1. monoclinic LaYSc2O6 (space group No. 6): DFT-PBEsol computed smallest direct gap 3.381 eV
2. diamond (C), at 8 GPa: DFT-PBE bulk modulus 464 GPa [experiment: C (diamond, Fd-3m) at ambient pressure: bulk modulus 442 GPa (ultrasonic measurement)]
3. hexagonal GdCo3B2 (space group No. 191), uniaxial strain ε = -1.5% along [0001]: DFT-PBEsol density of states within about 0.2 eV of the Fermi level 0.554 states/eV per atom, spin polarisation near the Fermi level -2.64 %, largest spin moment on one atom 6.781 μB, uniaxial stress, positive in tension -3.528 GPa
4. rhombohedral NaPO3 (space group No. 167): DFT (LDA) formation energy -2.07 eV/atom [experiment: NaPO3 (phase not stated): formation enthalpy -1207 kJ/mol (298.15 K)]
5. hexagonal Sc2AlSb3 (space group No. 187): DFT-r2SCAN density of states within about 0.2 eV of the Fermi level 0.258 states/eV per atom
6. hexagonal CdSc2SnO6 (space group No. 187), at 6 GPa: DFT-r2SCAN change in volume -4.091 %
7. SC16 GaAs (space group No. 205), +3% biaxial strain parallel to (111): Tersoff (force field) volume 21.2 Å³/atom [experiment: unstrained GaAs (F-43m): volume 22.59 Å³/atom (diffraction)]
8. monoclinic Pb4SSe2Te (space group No. 12), uniaxial strain ε = -1% along [010]: DFT-PBE volume 30.6 Å³/atom
9. MoN (space group P63/mmc), +1.8% shear strain between [1-100] and [0001]: DFT-PBE mean distance to the nearest neighbour 2.150 Å, shortest distance from Mo to its first shell of neighbours 2.131 Å, longest distance from Mo to its first shell of neighbours 2.235 Å
10. ThCr2B6 (space group Immm): DFT (LDA) density of states within about 0.2 eV of the Fermi level 0.367 states/eV per atom
11. GeSi2N4 (space group P21/m), -1.2% biaxial strain in the (001) plane: DFT-PBEsol (remark: doubtful) energy relative to the unstrained cell 4.593 meV/atom
12. rhombohedral Ni2Cu5 (space group No. 166): SevenNet-0 (machine-learned potential) lowest optical phonon at the zone centre (negative if imaginary) 42.06 cm⁻¹
13. monoclinic CuGaW2O8 (space group No. 15): B3LYP computed band gap 2.01 eV
14. tetragonal ScPO4 (space group No. 82): DFT-r2SCAN (remark: without LO-TO splitting) highest zone-center phonon 1103 cm-1
15. LiPtAuGa (space group F-43m): TPSS volume 15.3 Å³/atom
16. Ta4MoC5 (space group R-3m): PET-MAD-S 1.6 (machine-learned potential) volume 10.9 Å³/atom
17. Au3In2Sn (space group C2/m): LAK density of states within about 0.2 eV of the Fermi level 0.264 states/eV per atom
18. cubic CaTiFe4 (space group No. 216): MACE-MPA-0 (machine-learned potential) (remark: without LO-TO splitting) highest zone-center phonon 251 cm-1
19. monoclinic ZrTi2PtSi4 (space group No. 6): DFT-PBEsol lattice constant a 4.942 Å, lattice constant b 3.708 Å, lattice constant c 6.709 Å, density 6.680 g/cm³, mean distance to the nearest neighbour 2.479 Å, β of the conventional cell 91.08 °
20. As4SeO (space group Pc), at 2 GPa: rev-vdW-DF2 volume 19.4 Å³/atom
21. Zr3Sn3N8 (space group R-3m): SevenNet-0 (machine-learned potential) formation energy -0.60 eV/atom
22. rhombohedral Li2Co3TaO8 (space group No. 166), uniaxial strain ε = +1% along [0001]: GLLB-SC computed band gap 2.42 eV
23. ZrS2 (space group P21/c): r²SCANh computed band gap 1.38 eV [experiment: ZrS2 (phase not stated): band gap 1.68 eV (single crystal, 298 K, indirect, E perpendicular to c, optical transmission)]
24. cubic InAlO3 (space group No. 221), using the YAlO3 cell parameters: SevenNet-l3i5 (machine-learned potential) bulk modulus 191 GPa